Computed values

At the r²SCAN level, ordered LaGe0.5Si0.5 [C2/m, #12] shows a single-crystal elastic constant C46 of -1.5 GPa. At the r2SCAN+rVV10 level, SrLaAgS3 [C2/m] shows a Bader volume averaged over Ag sites of 21.3 Å3, a Bader volume averaged over Sr sites of 19.2 Å3, a Bader volume averaged over La sites of 20.5 Å3 and a Bader volume averaged over S sites of 29.2 Å3. At the r2SCAN+rVV10 level, CsBa2Br5 [P21/c] shows a K0 of 20 GPa. At the r²SCAN level, MoCrRb2N4 [R3, #146] shows a maximum sphere-projected spin moment of 1.20 μB. At the r²SCAN level, Ag3Cu2Pd4 [C2/m, #12] shows an atomic volume of 15.0 A^3/atom. According to r2SCAN+rVV10, SnAu2AgTe4 [I-42m, #121] has a K0 of 55 GPa. According to r²SCAN, Ga2Ho [P6/mmm, #191] has an atomic volume of 20.4 A^3/atom. When it is measured, the volume is 20.51 Å³/atom (diffraction). According to r2SCAN+rVV10, Ra4SeS3 [Cmmm] has a Se 4p electron count per atom (filled states) of 5.5, a centroid of the occupied Se 4p PDOS (E_VBM = 0) of -0.57 eV, a S 3p electron count per atom (filled states) of 5.5 and a centroid of the occupied S 3p PDOS (E_VBM = 0) of -0.69 eV. According to HSE06, SnH2I2 [C2/m] has a computed minimum direct band gap of 2.66 eV, a bandgap calculated with spin–orbit coupling (SOC) of 2.06 eV and a computed direct gap Eg,dir with spin-orbit coupling included of 2.57 eV. At the HSE06 level, HgAg2GeS4 [I-42m, #121] shows a computed bandgap energy of 1.23 eV. According to r²SCAN, Mg4Ga15Al [P4/mmm] has an electric field gradient Vzz at Al of -0.04 ×10²¹ V/m², a (Vxx − Vyy)/Vzz at the Al site of 0.00, an Al quadrupolar coupling constant CQ (absolute value) of 0.145 MHz and a highest nuclear quadrupole resonance frequency of aluminum of 0.043 MHz. According to r²SCAN, ZnPdBaAs2 [I-4m2, #119] has an E_f of -0.76 eV/atom. At the r²SCAN level, NbInCa2O6 [P2_1/c, #14] shows a computed bandgap energy of 4.04 eV. According to HSE06, C5H13ClN2O2S [P2_1/m, #11] has a computed bandgap energy of 6.88 eV. At the r²SCAN level, InMg3La4 [R-3m, #166] shows an In 5p electron count per atom (filled states) of 2.3 and a band center ε_5p − EF of occupied In states of -1.37 eV. At the r²SCAN level, Ga6HfY [P4/mmm, #123] shows an absorption cross section per particle volume (C_abs/V) for a small sphere immersed in water, 400 to 700 nm of 10 μm²/μm³ and an absorption cross section per particle volume (C_abs/V) for a small sphere immersed in water, 700 to 1350 nm of 4.3 μm²/μm³. According to r²SCAN, Pt3Ca2Ge5 [Cmc2_1, #36] has a Pt 5d electron count per atom (filled states) of 9.0, a band center ε_5d − EF of occupied Pt states of -3.93 eV, a Ge 4s electron count per atom (filled states) of 1.6, a band center ε_4s − EF of occupied Ge states of -8.65 eV, a Ge 4p electron count per atom (filled states) of 2.9 and a band center ε_4p − EF of occupied Ge states of -3.55 eV. According to r²SCAN, In3Ni2Mg4 [C2/m, #12] (remark: metallic, and in good metals electrons carry most of the heat) has a ratio of bulk to shear moduli (K/G) of 2.00, a vl of 4.47 km s⁻¹, a shear wave velocity of 2.45 km s⁻¹, a Debye velocity of 2.73 km s⁻¹, a Debye temperature of 304 K and a minimum phonon thermal conductivity of 0.73 W/(m·K). At the r2SCAN with spin–orbit coupling level, MnPt15In4 [P4/mmm] shows a magnetocrystalline anisotropy K of -0.52 MJ/m³, a MCA energy of -1.0 meV per magnetic atom and a spin part of the magnetisation of 0.16 T. At the r²SCAN level, Zn2CuPt [I4/mmm, #139] shows an absorption cross section per particle volume (C_abs/V) for a small sphere immersed in water, 400 to 700 nm of 26 μm²/μm³ and an absorption cross section per particle volume (C_abs/V) for a small sphere immersed in water, 700 to 1350 nm of 2.8 μm²/μm³. At the r²SCAN level, Li5InO4 [P2/m] shows a band gap Eg neglecting spin-orbit coupling (r2SCAN) of 4.02 eV. According to r2SCAN+rVV10, Ta2O3(SeO4)2 [R-3m] has a K0 of 66 GPa. At the r2SCAN+rVV10 level, NiTeSe [P3m1, #156] shows an avg. Bader charge (Ni) of 0.26 e, an avg. Bader charge (Te) of 0.15 e and an avg. Bader charge (Se) of -0.40 e. According to r²SCAN, Ca2Sc2CBi2 [I4/mmm, #139] has a Bader volume averaged over Ca sites of 15.0 Å3, a Bader volume averaged over Sc sites of 11.5 Å3, a Bader volume averaged over C sites of 19.6 Å3 and a Bader volume averaged over Bi sites of 49.0 Å3. At the r²SCAN level, Sc3GaC [Pm-3m] shows a plasma frequency of 0.68 eV, an RMS Fermi velocity of 2.28 ×10⁵ m/s and a bulk resistivity × electron mean free path of 252 ×10⁻¹⁶ Ω m². According to r²SCAN, CuNiSe2 [P-1] has a maximum ρλ over the transport axes of 51.7 ×10⁻¹⁶ Ω m². At the r²SCAN level, AlRuSc2 [P4/mmm, #123] shows a plasma frequency of 4.53 eV, an RMS Fermi velocity of 6.10 ×10⁵ m/s, a bulk resistivity × electron mean free path of 15.4 ×10⁻¹⁶ Ω m², a lowest plasma frequency ωp of 4.28 eV, a maximum plasma frequency of 4.98 eV and a product of bulk resistivity and mean free path (ρ0λ) along the optimal axis of 13.7 ×10⁻¹⁶ Ω m². According to r²SCAN, Zn2AuCu [P4/mmm, #123] has a single-crystal elastic constant C11 of 168 GPa, a single-crystal elastic constant C12 of 102 GPa, a single-crystal elastic constant C13 of 128 GPa, a single-crystal elastic constant C33 of 155 GPa, a single-crystal elastic constant C44 of 66.4 GPa and a single-crystal elastic constant C66 of 44.6 GPa. According to r²SCAN, IrY3Si2 [Pnma, #62] has a minimum Ir–Si interatomic distance of 2.48 Å and a minimum Y–Ir interatomic distance of 2.85 Å. At the r²SCAN level, AuCuGe [P4/nmm, #129] shows an atomic volume of 16.0 A^3/atom. According to HSE06, C24H20BrNO3 [P1] has a computed bandgap energy of 5.10 eV. According to r²SCAN, In3Ir2Sr2 [C2/m, #12] has a maximum ρλ over the transport axes of 48.6 ×10⁻¹⁶ Ω m².